1. NbTaW4CN5 (space group Pm): MACE-MPA-0 (machine-learned potential) cell volume per atom 10.3 Å³/atom
2. SnH₂F₂ (space group C2/c, No. 15): r2SCAN+D3(BJ) (remark: doubtful) cell volume per atom 12.4 Å³/atom
3. LiGa₃As₂Se₂ (space group P-4m2, No. 115): MACE-MPA-0 (machine-learned potential) cell volume per atom 23.8 Å³/atom
4. TiCo8 (space group I4/mmm): PET-OMat-S (machine-learned potential) cell volume per atom 11.3 Å³/atom
5. C₉H₆CrO₃ (space group P2₁/m, No. 11), P = 1 GPa: r2SCAN+D3(BJ) cell volume per atom 10.0 Å³/atom; vs experimental value: C9H6CrO3 (P21/m) at ambient pressure: volume 11.10 Å³/atom (100 K, diffraction)
6. In₂Al₂PSb₃ (space group P4mm, No. 99): DFT (PBEsol) cell volume per atom 24.3 Å³/atom
7. C40 VSi₂ (space group P6₂22, No. 180), +1% isotropic strain within the (11-20) plane: MS-B86bl cell volume per atom 12.8 Å³/atom; vs experimental value: unstrained VSi2 (P6422): volume 12.82 Å³/atom (diffraction)
8. In₄HgTe₃ (space group Fmmm, No. 69): DFT (r2SCAN) cell volume per atom 30.2 Å³/atom